Computed values

We ran r²SCAN on ilmenite NaBiO3 (R-3) and found that its mean atomic volume is 14 Å³/atom. As measured, it has a volume of 14.30 Å³/atom (diffraction).

We ran r²SCAN on TiSnO4 (Cmmm) (no spin) and found that its mean atomic volume is 11 Å³/atom.

When Cu₃SbTe₄ (I4̄2m, No. 121) is calculated with r2SCAN+rVV10, the shear elastic modulus is 21 GPa and the modulus of elasticity is 56 GPa.

When a (100) slab of Sc₂MgTe₄ (Fd3̄m, No. 227) is calculated with r²SCAN (remark: may be polar), the surface energy γ is 0.5 J/m^2.

When ZnMg₂O₃ (P3̄m1, No. 164) is calculated with Boltzmann equation in r2SCAN, the wave-like tunneling fraction of the lattice thermal conductivity at 300 K from the Boltzmann transport equation with r2SCAN is 3.96 %, the ratio of largest to smallest principal lattice thermal conductivity at 300 K from the phonon Boltzmann equation at the r²SCAN level is 1.59, the lattice contribution to the thermal conductivity along the least conducting axis at 300 K, calculated by solving the BTE with the r²SCAN functional is 9.01 W/mK, the ⟨Γ/ω⟩ (phonon BTE, r2SCAN, 300 K) is 1.92 % and the average κL (r2SCAN, 300 K) is 12.54 W/mK.

When TiGeSb (P4/nmm, No. 129) is calculated with r2SCAN+rVV10, the ΔHf is -0.5 eV atom⁻¹.

When PtPbTe (P2₁3, No. 198) is calculated with r²SCAN, the bulk modulus B0 is 91 GPa.

We ran Meep, on r2SCAN on PZT 50/50 (Pb₂ZrTiO₆) (P4mm, No. 99) (gap: own, wavelength: 633, pitch: 285, height: 316) and found that its efficiency of one zone of a flat lens at a wavelength of 633 nm is 61 %.

When CdZn4Se4S (I-4) (temperature: 300) is calculated with Boltzmann equation in r2SCAN, the lattice thermal conductivity (κxx + κyy + κzz)/3 at 300 K (r2SCAN, BTE) is 7.67 W/mK, the lattice contribution to the thermal conductivity along the least conducting axis at 300 K, calculated by solving the BTE with the r²SCAN functional is 7.53 W/mK, the ratio of largest to smallest principal lattice thermal conductivity at 300 K from the phonon Boltzmann equation at the r²SCAN level is 1.03, the ⟨Γ/ω⟩ (phonon BTE, r2SCAN, 300 K) is 1.42 % and the wave-like tunneling fraction of the lattice thermal conductivity at 300 K from the Boltzmann transport equation with r2SCAN is 1.71 %.

We ran HSE06 on MgZrB₂O₆ (R3̄, No. 148) and found that its theoretical minimum direct band gap is 6.22 eV, its D_calc is 3.91 g/cm³ and its energy above the lowest-energy combination of other phases is 28 meV atom⁻¹.

When VMnO₄ (Pnma, No. 62) (temperature: 300) is calculated with Boltzmann equation in r2SCAN+U (remark: without scattering by spins), the Tr(κph)/3 at 300 K from the phonon Boltzmann equation at the r2SCAN+U level is 4.85 W/mK, the smallest eigenvalue of the κ_lat tensor (r2SCAN+U, T = 300 K) is 4.46 W/mK and the lattice thermal conductivity anisotropy κ_max/κ_min at 300 K (r2SCAN+U, BTE) is 1.14.

When Hf3CSb (Cmcm) is calculated with isotropic Eliashberg theory in r2SCAN, the isotropic Eliashberg Tc is 0.3 K.

We ran r²SCAN on Mn₂ThGe₂ (I4/mmm, No. 139) and found that its mean atomic volume is 19 Å³/atom.

When Ca2HfO4 (Pbam) is calculated with r2SCAN0, of the electrons alone, at long wavelengths, the birefringence δ is 0.070 and the real part of the refractive index is 1.842.

We ran r²SCAN on the (110) surface of SrTi2Nb2O6 (P4/mmm) and found that its work function φ is 3.2 eV.

When SnCu₂SeS₂ (Cc, No. 9) is calculated with r2SCANh, the total magnetic moment per atom is 0.0 μ_B/atom.